First-principles data

N2O6Sr (space group Pa-3)
functional: B3LYP
elastic constant C33: 37.2 GPa
elastic constant C44: 12.5 GPa
elastic constant C66: 12.5 GPa
lab value: C44 = 15.9 GPa (293 K, ultrasonic)

Pd
functional: MS2
elastic constant C33: 260 GPa
elastic constant C44: 84.0 GPa
elastic constant C66: 84.0 GPa
lab value: C44 = 71.73 GPa (fcc, single crystal, 300 K, adiabatic)

calcite-type CMgO3
functional: vdW-DF-cx
elastic constant C33: 146 GPa
elastic constant C44: 55.3 GPa
elastic constant C66: 89.7 GPa
lab value: C33 = 157 GPa (Brillouin scattering), C44 = 54.8 GPa (ultrasonic), C66 = 93 GPa (Brillouin scattering)

calcite-type CO3Zn
functional: HSEsol
elastic constant C33: 169 GPa
elastic constant C44: 48.0 GPa
elastic constant C66: 78.4 GPa

LiH (space group Fm-3m)
functional: RPBE
elastic constant C33: 74.1 GPa
elastic constant C44: 46.6 GPa
elastic constant C66: 46.6 GPa
lab value: C44 = 46.04 GPa (single crystal, 298 K, natural Li isotopes, adiabatic)

LiCaAlF6 (space group P-31c)
functional: revPBE+D3
elastic constant C33: 101 GPa
elastic constant C44: 48.0 GPa
elastic constant C66: 36.7 GPa

CsCl-type AlRu
functional: HSE06+D3
elastic constant C33: 397 GPa
elastic constant C44: 147 GPa
elastic constant C66: 147 GPa

chalcopyrite CdGeAs2 (space group I-42d)
functional: rev-vdW-DF2
elastic constant C33: 72.3 GPa
elastic constant C44: 36.8 GPa
elastic constant C66: 35.3 GPa
lab value: C33 = 83.4 GPa (tetragonal, single crystal, 298 K), C44 = 42.1 GPa (tetragonal, single crystal, 298 K), C66 = 42.3 GPa (single crystal)

zircon GdO4V
functional: vdW-DF2
elastic constant C33: 264 GPa
elastic constant C44: 41.9 GPa
elastic constant C66: 15.0 GPa

B6Gd (space group Pm-3m)
functional: AM05
elastic constant C33: 477 GPa
elastic constant C44: 48.9 GPa
elastic constant C66: 48.9 GPa
lab value: C44 = 42 GPa (single crystal, 200 K, ultrasonic)

TiOCl (space group Pmmn)
functional: HSEsol
elastic constant C33: 4.1 GPa
elastic constant C44: 1.8 GPa
elastic constant C66: 51.4 GPa

eulytite-type Bi4Ge3O12
functional: rev-vdW-DF2
elastic constant C33: 118 GPa
elastic constant C44: 40.6 GPa
elastic constant C66: 40.6 GPa
lab value: C44 = 43.6 GPa (single crystal, 298 K)

CHf2Sn MAX phase
functional: RPBE
elastic constant C33: 226 GPa
elastic constant C44: 88.8 GPa
elastic constant C66: 86.7 GPa

SeZn
functional: DFT (LDA)
elastic constant C33: 97.2 GPa
elastic constant C44: 42.9 GPa
elastic constant C66: 42.9 GPa
lab value: C44 = 40.7 GPa (cubic, single crystal, 298 K)

rutile O2Sn
functional: revPBE+D3
elastic constant C33: 383 GPa
elastic constant C44: 87.4 GPa
elastic constant C66: 190 GPa
lab value: C33 = 449.6 GPa (single crystal), C44 = 103 GPa (single crystal, ultrasonic pulse superposition), C66 = 207.4 GPa (cassiterite (rutile structure), 298 K)

tetragonal CeO4V (space group I4_1/amd)
functional: PBE0
elastic constant C33: 308 GPa
elastic constant C44: 40.0 GPa
elastic constant C66: 9.3 GPa

β-B2HfO5
functional: DFT (PBEsol)
elastic constant C33: 444 GPa
elastic constant C44: 151 GPa
elastic constant C66: 132 GPa

zircon-type LuPO4 (space group I41/amd)
functional: vdW-DF3-opt2
elastic constant C33: 378 GPa
elastic constant C44: 82.1 GPa
elastic constant C66: 22.6 GPa
lab value: C33 = 382 GPa (Brillouin scattering), C44 = 84.6 GPa (Brillouin scattering), C66 = 21.7 GPa (Brillouin scattering)

AsGa
functional: vdW-DF2
elastic constant C33: 76.8 GPa
elastic constant C44: 40.9 GPa
elastic constant C66: 40.9 GPa
lab value: C44 = 59.4 GPa (at room temperature, on a single crystal)

LiF (space group Fm-3m)
functional: r2SCAN+D4
elastic constant C33: 143 GPa
elastic constant C44: 68.0 GPa
elastic constant C66: 68.0 GPa
lab value: C44 = 63.5 GPa (NaCl structure, single crystal, 298 K, adiabatic, ultrasonic)

Si2Zr (space group Cmcm)
functional: r2SCAN+D3
elastic constant C33: 309 GPa
elastic constant C44: 116 GPa
elastic constant C66: 121 GPa

galenobismutite (Bi2PbS4)
functional: AM05
remark: it relaxed far from the starting structure
elastic constant C33: 77.3 GPa
elastic constant C44: 30.3 GPa
elastic constant C66: 10.3 GPa

rock-salt LaTe (space group Fm-3m)
functional: r2SCAN0
elastic constant C33: 153 GPa
elastic constant C44: 8.3 GPa
elastic constant C66: 8.3 GPa

LiGaO2 (space group Pna21)
functional: r2SCANh
elastic constant C33: 166 GPa
elastic constant C44: 54.7 GPa
elastic constant C66: 55.3 GPa

cubic perovskite Cl3MnTl
functional: DFT (PBEsol)
elastic constant C33: 68.9 GPa
elastic constant C44: 17.4 GPa
elastic constant C66: 17.4 GPa

Ti3AlC2 (space group P63/mmc)
functional: DFT (PBE)
elastic constant C33: 295 GPa
elastic constant C44: 119 GPa
elastic constant C66: 139 GPa

CsCl-type AgLa (space group Pm-3m)
functional: r2SCAN0
elastic constant C33: 89.0 GPa
elastic constant C44: 24.3 GPa
elastic constant C66: 24.3 GPa
lab value: C44 = 20.9 GPa (270 K, elastic constant measurement)

diamond cubic Sn
functional: HSEsol
elastic constant C33: 74.5 GPa
elastic constant C44: 35.6 GPa
elastic constant C66: 35.6 GPa
lab value: C44 = 36.2 GPa (inelastic neutron scattering)

NdO3Sc (space group Pnma)
functional: rev-vdW-DF2
elastic constant C33: 280 GPa
elastic constant C44: 86.3 GPa
elastic constant C66: 103 GPa

wulfenite (PbMoO4) (space group I41/a)
functional: AM05
elastic constant C33: 89.4 GPa
elastic constant C44: 24.0 GPa
elastic constant C66: 35.8 GPa
lab value: C33 = 92 GPa (wulfenite, 298 K), C44 = 26.7 GPa (experiment of Coquin 1971), C66 = 33.7 GPa (single crystal)

AlB2-type B2Cr
functional: B3LYP
elastic constant C33: 376 GPa
elastic constant C44: 139 GPa
elastic constant C66: 256 GPa
lab value: C33 = 343.3 GPa (single crystal, 300 K, rectangular parallelepiped resonance), C44 = 143.1 GPa (single crystal, 300 K, rectangular parallelepiped resonance), C66 = 233.2 GPa (single crystal, 300 K, rectangular parallelepiped resonance)

NaCl-type OSr
functional: r2SCAN0
elastic constant C33: 191 GPa
elastic constant C44: 57.6 GPa
elastic constant C66: 57.6 GPa
lab value: C44 = 56 GPa